DFT results

Compound; Space group; Case; Method; Remark; Result; observed
Sb2Sn; P4/mmm, #123; -; r²SCAN+rVV10; -; "G-modulus 29 GPa; E-modulus 76 GPa"; -
Ga2NaNi; Cmcm, #63; -; r²SCAN+rVV10; -; "hyperbolic bandwidth 0.00 eV; chroma in the L*a*b* color space 10; color coordinate L* 82; redness (a*) 1; b* component in CIE L*a*b* color space 10; smallest principal value of ħω_p 1.56 eV"; -
BrCl5Rb2(010) slab; P21/m, #11; -; DFT (r2SCAN); -; specific surface energy 0.10 J/m2; -
HfMo6S8; R-3, #148; -; DFT (r2SCAN); -; formation energy from the elements -0.90 eV/atom; -
K2Te2; Pbam, #55; -; r²SCAN+rVV10 with independent particles and HSE06's gap, where absorption reaches 1 per μm; by direct transitions alone, 0.68 eV above the indirect gap; threshold energy hν for an absorption coefficient of 1 per micron 2.16 eV; -
Cs4Mg3F10; Cmce; -; DFT (r2SCAN); -; formation energy from the elements -3.44 eV/atom; -
O2Te; Pca21, #29; -; QSGW with the vertex; -; "vertex-corrected QSGW band gap 4.41 eV; lowest direct QP bandgap (QSGW incl. vertex correction) 4.70 eV"; "O2Te (alpha-O2Te (paratellurite), P41212): smallest direct gap = 3.79 eV (powder, diffuse reflectance spectroscopy); O2Te (amorphous): optical gap = 3.79 eV (bulk glass)"
Rb2Li2HgCdS4; P-4m2; -; DFT (r2SCAN); -; "G-modulus 14 GPa; E-modulus 36 GPa"; -
HfOS; I4/m, #87; -; r²SCAN+rVV10; -; formation energy from the elements -2.75 eV/atom; -
Zr3N2; R-3c; (11-26) surface; DFT (r2SCAN); -; specific surface energy 2.18 J/m2; -
Bi3Hf6Ir6PdPt2Sb6Sc3; Imm2, #44; -; DFT (r2SCAN); -; formation energy from the elements -1.02 eV/atom; -
La6NiIn2; Fm-3m; -; DFT (r2SCAN); -; formation energy from the elements -0.36 eV/atom; -
LiNi12O13; R-3m, #166; -; DFT (r2SCAN); -; "volumetric mass density 6.57 g/cm3; energy relative to competing phases 17 meV per atom; cohesive energy per atom 4.84 eV/atom; electronic density of states at the Fermi level N(E_F) 0.18 per eV per atom"; -
LuO19Ta7; P-6c2, #188; -; hybrid DFT (HSE06); -; calculated E_g 4.85 eV; -
IrOs2W; Cmcm, #63; -; DFT (r2SCAN); -; formation energy from the elements -0.22 eV/atom; -
W4Te2Se3S3; R3m; -; r²SCAN+rVV10; -; magnetic moment 0.00 Bohr magnetons per atom; -
As2AuCuTe2; Cc, #9; temperature: 300; r²SCAN+rVV10; -; phonon thermal conductivity along the c axis at 300 K from r2SCAN Boltzmann transport calculations 2.16 W/(m K); -
Be2SnSiP4; I-4; -; DFT (r2SCAN); -; phonon thermal conductivity κ_ph in the direction where it is highest, from the Boltzmann equation with r2SCAN at 300 K 46.13 W/(m K); -
La6O18ScY5; P21/c, #14; -; DFT (r2SCAN); -; mean atomic volume 15.0 A^3/atom; -
Lu2O7Pb4; P21, #4; -; DFT (r2SCAN); -; bulk modulus 28 GPa; -
Nb3VNi2; Fmm2; -; DFT (r2SCAN); -; mean atomic volume 15.0 A^3/atom; -
BaBiBrO2; Pnma, #62; -; r²SCAN+rVV10; -; mean atomic volume 22.6 A^3/atom; -
AlCScTe; Pna21, #33; -; DFT (r2SCAN); -; static k value 23.4; -
BiO(IO3); Pca21; -; r²SCAN+rVV10; -; formation energy from the elements -0.86 eV/atom; -
Te3Se4; C2/c; -; r²SCAN+rVV10; -; "G-modulus 11 GPa; E-modulus 28 GPa"; -
TlIO3; R3m; -; DFT (r2SCAN); -; "G-modulus 15 GPa; E-modulus 37 GPa"; -
ZnGa3Al2As6; P31m; (10-10) surface; DFT (r2SCAN); -; E_vac − E_F 5.64 eV; -
Ge2SeS; Pmc21; -; DFT (r2SCAN); -; formation energy from the elements -0.22 eV/atom; -
Al2SbP; I-42d; -; DFT (r2SCAN); -; "r2SCAN electron-phonon coupling constant λ at a doping of 0.1 holes per atom 0.73; Allen–Dynes log-average phonon frequency (0.1 holes/atom, r2SCAN) 12.9 meV; r2SCAN-based critical temperature for superconductivity in anisotropic theory under p-type doping of 0.1 holes per atom 5.1 K; r2SCAN T_c for p-type doping of 0.1 holes per atom 5.0 K"; -
Li4FeH6; R-3c; -; r²SCAN+rVV10; -; magnetic moment 0.00 Bohr magnetons per atom; -
Cd2SbAs; Pca21; temperature: 300; Boltzmann equation in r²SCAN+rVV10; -; "Tr(κ_L)/3 at 300 K from DFT (r2SCAN) and the Boltzmann transport equation 1.13 W/(m K); r2SCAN BTE phonon thermal conductivity κ_ph in the direction of poorest heat conduction at 300 K 1.02 W/(m K); κ_ph anisotropy ratio (max/min, 300 K, r2SCAN-BTE) 1.31; mean fractional phonon linewidth at T = 300 K from r²SCAN Boltzmann transport calculations 4.00 %; proportion of κ_L due to wave-like phonon tunnelling at 300 K (Boltzmann equation, r2SCAN) 11.00 %"; -
Fe3Na6O16P4; P21/c, #14; -; a learned potential, harmonic, on a structure that the potential relaxed and DFT didn't; -; "frequency of the softest zone-centre optic mode with a machine-learning interatomic potential (negative when imaginary) 46 cm-1; highest Γ-point phonon frequency without LO-TO splitting (machine-learning potential) 1159 cm-1; lowest vibrational wavenumber among modes that double the unit cell (machine-learned force field, negative when imaginary) 22 cm-1; imaginary soft-mode frequency from an ML potential (most negative value, 0 if none) 0 cm-1; MLIP maximum phonon frequency 1177 cm-1; ⟨ω_ph⟩ (ML potential) 429 cm-1"; -